First-principles data

Mg2CoGe2O7 (#113); PBE+U; magnetic moment: 0.00 μB/atom
RbHgMnF6 (#74); PBE+U; magnetic moment: 0.00 μB/atom
Co4Nb2O9 (#165); PBE+U; magnetic moment: 0.00 μB/atom
spinel ZnCr2S4, -1.5% axial strain in the [001] direction; DFT-LDA; magnetic moment: 0.85 μB/atom [experimental value: unstrained ZnCr2S4 (Fd-3m): saturation moment per atom = 0.8571 μB (single crystal, in a saturating field, 1.5 K, pulsed-field magnetisation)]
VF2 (P42/mnm), +1% biaxial strain in the (001) plane, other dimensions held; PBE+U; magnetic moment: 1.00 μB/atom
MnZn (#221); r2SCAN meta-GGA; magnetic moment: 1.89 μB/atom
Co3Au3O8 (#155); AM05; magnetic moment: 0.34 μB/atom
HfZr2VN4 (#25), +1.2% axial strain in the [010] direction; DFT (PBE); magnetic moment: 0.18 μB/atom